Computed values

Cd2ZnS2Se (I-4m2) (-0.5% biaxial strain in the (001) plane) was studied in PBEsol, where its lowest optical-branch frequency at the BZ center (negative for an imaginary mode) equals 40.13 cm⁻¹.
Within LDA, Mn2Al2PbSi (P4mm) (spins alternating (100) planes) is found to have a net spin moment of 0.00 μ_B/atom.
Within CHGNet 0.3.0 (machine-learned potential), Zr₂Fe₃Ge (P6₃/mmc, No. 194) ((0001) biaxial strain, ε = -2.4%) is found to have a strain energy of 9.125 meV atom⁻¹ and a mean biaxial stress (tension positive) of -4.469 GPa.
Within vdW-DF2, SrAl₂HfO₆ (Imm2, No. 44) ((100) biaxial strain, ε = +1%) is found to have a calculated minimum direct energy gap of 4.072 eV.
lithium metaborate (LiBO₂) (P2₁/c, No. 14) was studied in PBEsol, where its shortest bond length from Li to its first coordination sphere equals 1.934 Å and its distance from Li to its farthest first-shell neighbor equals 1.988 Å.
Within PBEsol, ordered Rb₀.₅Li₀.₅F (C2/c, No. 15) (+2.4% [100] uniaxial strain) is found to have a calculated band-gap energy of 6.31 eV.
Within PBE, Pb4ZnS4Se (Cm) (remark: doubtful) is found to have an electron band mass of 0.35 m_0.
In experiments on Fe3Se4 (C2/m), the volume is 17.70 Å³/atom (diffraction). Fe3Se4 (C2/m) (spins ferromagnetic) was studied in PBEsol, where its cell volume per atom equals 15.2 Å³/atom.
When SnSe2 (P-3m1) is measured, the smallest direct gap is 1.62 eV (CdI2 type, single crystal, 300 K, forbidden direct transitions, optical absorption edge). Within LDA, 1T-tin diselenide is found to have a calculated minimum direct energy gap of 0.616 eV.
As measured, unstrained NbNi3 (Pmmn) has a volume of 12.44 Å³/atom (diffraction). Within r2SCAN, NbNi3 (Pmmn) (-1.2% biaxial strain in the (010) plane) is found to have a cell volume per atom of 11.9 Å³/atom.
When MgWO4 (wolframite, P2/c) is measured, the highest zone-centre phonon is 916.8 cm⁻¹ (highest Raman-active mode (Ag); infrared modes not listed, Raman spectroscopy). MgWO4 (I41/amd) was studied in MACE-MPA-0 (machine-learned potential) (remark: without LO-TO splitting), where its ω_max(Γ) equals 949 cm⁻¹.
When unstrained NaCuSe (P4/nmm) is measured, a = 4.1, c = 6.82 Å (diffraction). NaCuSe (P4/nmm) (+0.8% biaxial strain in the (110) plane) was studied in PBE, where its lattice parameter along the a axis equals 4.106 Å, its unit-cell edge length c equals 6.953 Å, its crystallographic density D_x equals 4.690 g/cm³, its average distance from each atom to its closest neighbor equals 2.708 Å, its shortest bond length from Se to its first coordination sphere equals 2.567 Å and its distance from Se to its farthest first-shell neighbor equals 2.567 Å.
ScFeGe (P6̄2m, No. 189) (uniaxial [0001] strain of +1.6%, laterally clamped) was studied in PBE, where its net spin moment equals 0.62 μ_B/atom.
Sc2TaNbSe6 (R3) was studied in PBEsol, where its N(E) within ~0.2 eV of E_F equals 0.508 states/eV per atom.
Within GFN1-xTB (tight binding), ZrSi₅C₆ (P3m1, No. 156) is found to have a harmonic mean of the directional hole effective masses of 1.250 m_0, a second-order elastic constant C11 of 347.4 GPa, a second-order elastic constant C12 of 111.0 GPa, a second-order elastic constant C13 of 81.37 GPa and a second-order elastic constant C33 of 345.5 GPa.
SrLiSn (P63/mmc) (+1.5% biaxial strain in the (0001) plane) was studied in PBEsol, where its cell volume per atom equals 28.0 Å³/atom.
ordered Mg₀.₇₅Zn₀.₂₅O (Pm3̄m, No. 221) was studied in LDA, where its cell volume per atom equals 9.2 Å³/atom.
VWN₂ (R3̄m, No. 166) (pressurized to 20 GPa) was studied in PBE (remark: doubtful), where its lattice parameter along the a axis equals 2.800 Å, its unit-cell edge length c equals 16.00 Å, its crystallographic density D_x equals 12.05 g/cm³, its average distance from each atom to its closest neighbor equals 2.071 Å, its shortest bond length from N to its first coordination sphere equals 2.046 Å and its distance from N to its farthest first-shell neighbor equals 2.147 Å.
In the lab, Sr3Fe2O5Br2 (I4/mmm) shows an ordered moment of 4.07 μB (for Fe, at 2 K, by neutron diffraction, on a powder). Sr3Fe2O5Br2 (I4/mmm) (+1% biaxial strain in the (001) plane) was studied in optB88-vdW (remark: not the ground state), where its N(E) within ~0.4 eV of E_F equals 0.337 states/eV per atom, its near-E_F spin polarization equals -24.21 % and its largest single-site spin moment (m_max) equals 3.324 μB.
Within LDA, Cs₂TlBiF₆ (Fm3̄m, No. 225) is found to have a harmonic mean of the directional hole effective masses of 0.316 m_0.
Ba₂ZrPbO₆ (P4/mmm, No. 123) was studied in PBE (remark: doubtful: it includes the strain energy of another functional's geometry), where its E_f equals -2.53 eV per atom.
NiAs-type PtSn was studied in r2SCAN, where its Fermi-level density of states equals 0.360 states/eV per atom and its ⟨v_F⟩ equals 10.14 10⁵ m/s.
Within PBEsol, Li₄SrSe₂I₂ (P4/mmm, No. 123) (+2% [110] uniaxial strain) is found to have a strain averaged over the two transverse directions of -0.508 %.
Within rigid-ion Morse (force field), ordered Sn₀.₂₅Ge₀.₂₅Si₀.₅O₂ (C2, No. 5) (-1.6% [100] uniaxial strain) is found to have a tension-positive uniaxial stress of -0.357 GPa.
Within PBE+D4, Cu2Te (Fm-3m) is found to have a N(E) within ~0.2 eV of E_F of 0.060 states/eV per atom, a second-order elastic constant C11 of 75.94 GPa, a second-order elastic constant C12 of 86.25 GPa and a second-order elastic constant C44 of -9.91 GPa.
ordered Hf₀.₅Ti₀.₅Si₀.₅Ge₀.₅ (Pm, No. 6) ((001) biaxial strain, ε = -3%) was studied in PBE, where its calculated band-gap energy equals 0.00 eV.
Within rev-vdW-DF2, ordered Ga₁.₅In₀.₅BN₃ (P3m1, No. 156) is found to have a cell volume per atom of 11.1 Å³/atom.
Within PET-OMat-S (machine-learned potential), HfZrN (Cmmm, No. 65) (+1% [010] uniaxial strain) is found to have a strain energy of 1.099 meV atom⁻¹ and a tension-positive uniaxial stress of 2.209 GPa.
NiCuAl (Cm, No. 8) (-2.4% [001] uniaxial strain) was studied in EAM (force field) (remark: doubtful: it relaxed to a cell whose proportions differ from the given one's by over 8%), where its strain energy equals 1.294 meV atom⁻¹ and its tension-positive uniaxial stress equals -1.417 GPa.
ruthenium (Ru) (P6₃/mmc, No. 194) was studied in r2SCAN, where its lowest optical-branch frequency at the BZ center (negative for an imaginary mode) equals 107.0 cm⁻¹.
tetragonal Ba122 ((001) biaxial strain, ε = -1.2%) was studied in PBEsol, where its N(E) within ~0.2 eV of E_F equals 0.751 states/eV per atom, its strain energy equals 2.307 meV atom⁻¹ and its mean biaxial stress (tension positive) equals -1.441 GPa.
Sr2MgMoO6 (Fm-3m) was studied in PBE, where its bulk elastic modulus equals 129 GPa.